With SCAN, we obtain for the (11-20) surface of BiP (R3m) (6.1 Å film) an electron affinity (EA) of 4.4 eV.

Calculations on the (10-10) surface of 4H-carborundum (10.7 Å thick hydrogen-passivated film) with PBEsol yield an electron affinity (EA) of 2.5 eV.

Calculations on a sheet of In2Ga2SSe3 (Cm) (2 layers) with PBE0@PBE (remark: doubtful) yield an electron affinity (EA) of 3.8 eV.

With PBE+D3(BJ), we obtain for an ultrathin sheet of ordered In0.5Ga0.5S0.5Se0.5 (R3m) (3-layer stack) (remark: doubtful) an electron affinity (EA) of 4.0 eV.

With MS2, we obtain for the (110) surface of zinc-blende aluminium arsenide (10.0 Å thick film) an electron affinity (EA) of 4.5 eV. When AlAs (zincblende, F-43m) is measured, the electron affinity is 3.51 eV (298 K).

Calculations on the (11-20) surface of hexagonal yttrium(III) oxide (P-3m1) (5.5 Å thick film) with HSE06@PBE yield an electron affinity (EA) of 1.4 eV. In experiments on Y2O3 (Ia-3), the electron affinity is 1.84 eV.

With LDA, we obtain for the (010) surface of CdZnSe2 (Pmc21) (14.4 Å film) an electron affinity (EA) of 4.4 eV.

Calculations on the (11-20) surface of ordered GeS0.5Te0.5 (R3m) (10.0 Å thick film) with HSE06@PBE yield an electron affinity (EA) of 4.0 eV.

With PBE, we obtain for the (0001) surface of α-quartz GeO2 (P3121) (9.6 Å film) an electron affinity (EA) of 4.8 eV.

Calculations on the (11-20) surface of ordered AlSb0.5P0.5 (R3m) (8.2 Å thick film) with r²SCAN yield an electron affinity (EA) of 4.2 eV.

With PBEsol, we obtain for the (100) surface of Al2AsInP2 (Imm2) (6.0 Å thick film) an electron affinity (EA) of 5.0 eV.

Calculations on the (101) surface of stishovite (silicon dioxide) (9.0 Å thick film) with PBE+D4 yield an electron affinity (EA) of 3.4 eV. Measurements on SiO2 (amorphous) find an electron affinity of 0.9 eV (298 K).

Calculations on the (010) surface of α-SnS (Pnma) (6.0 Å film) with PBE yield an electron affinity (EA) of 4.2 eV. Experimentally, SnS (Pnma) has an electron affinity of 3.65 eV (single crystal, 300 K, XPS and IPES).

Calculations on an ultrathin sheet of 2H-tin(IV) sulfide (1L) with HSE06@PBE yield an electron affinity (EA) of 4.9 eV. In experiments on SnS2 (P-3m1), the electron affinity is 4.24 eV.

With rSCAN, we obtain for the (100) surface of As2GaIn2P (I-4m2) (8.4 Å thick film) an electron affinity (EA) of 4.1 eV.

With HSE06, we obtain for the (11-20) surface of ilmenite-type sodium bismuthate(V) (11.2 Å thick film) an electron affinity (EA) of 5.8 eV.

With r²SCAN, we obtain for the (010) surface of ordered Ga0.4Al0.6P0.8As0.2 (Cm) (7.8 Å thick film) an electron affinity (EA) of 4.2 eV.

Calculations on the (11-20) surface of CLi4SrTe (R3m) (6.4 Å thick film) with PBEsol (remark: doubtful: the cells may differ in a second way, such as a distortion that only some of them made, so their differences needn't come from the stated change) yield an electron affinity (EA) of 2.8 eV.

Calculations on an ultrathin sheet of platinum thallium bismuth iodide Pt4Tl2Bi3I3 (Cm) (1L) with PBE+D3(BJ) (remark: doubtful) yield an electron affinity (EA) of 3.6 eV.

Calculations on the (11-20) surface of MgZnO2 (R-3m) (4.5 Å film) with HSE06@PBE yield an electron affinity (EA) of 3.7 eV.

With PBE0, we obtain for the (11-20) surface of In2CS (R3m) (9.6 Å film) an electron affinity (EA) of 3.9 eV.

With LDA, we obtain for a sheet of orthorhombic GeS (Pnma) (2 layers) an electron affinity (EA) of 3.8 eV. As measured, GeS (Pnma) has an electron affinity of 4.11 eV (photoemission ionisation energy minus band gap).

Calculations on neutral Se on the Te site (next to 1 Bi and 2 Sb) in a sheet of ordered BiSbSe0.5Te2.5 (20-atom host supercell) with PW91 (remark: doubtful) yield an electron affinity (EA) of 4.6 eV.

Calculations on an ultrathin sheet of ordered BiSbS0.5Te2.5 (Pm) (2-layer stack) with PBE+D3(BJ) (remark: doubtful) yield an electron affinity (EA) of 4.7 eV.

With r²SCAN, we obtain for a sheet of Sb2Te3 (R-3m) (3 layers) an electron affinity (EA) of 4.2 eV.

With AM05, we obtain for the (001) surface of monoclinic HfO2 (P21/c) (10.3 Å film) an electron affinity (EA) of 3.1 eV. In the lab, HfO2 (phase not stated) shows an electron affinity of 2.7 eV.

With r²SCAN, we obtain for the (110) surface of chalcopyrite magnesium silicon arsenide (I-42d) (8.4 Å thick film) an electron affinity (EA) of 4.3 eV.

Calculations on the (11-20) surface of CdSe (cadmium(II) selenide) (P63/mmc) (10.2 Å thick film) with PBE yield an electron affinity (EA) of 4.8 eV. Experiment gives CdSe (hexagonal, P63mc) an electron affinity of 4.95 eV.

Calculations on the (001) surface of RuTe2 (ruthenium ditelluride) (Pa-3) (12.9 Å thick film) with PBE0@PBE yield an electron affinity (EA) of 4.2 eV.

With PBEsol, we obtain for the (010) surface of BaBrSb (Fdd2) (7.7 Å thick film) an electron affinity (EA) of 3.0 eV.

With LDA, we obtain for an ultrathin sheet of bulk Janus 3R-MoSSe (1L) (remark: doubtful) an electron affinity (EA) of 4.6 eV.

Calculations on the (010) surface of ordered Hf0.5Ti0.5Se2 (Pc) (6.5 Å thick film) with WC yield an electron affinity (EA) of 5.0 eV.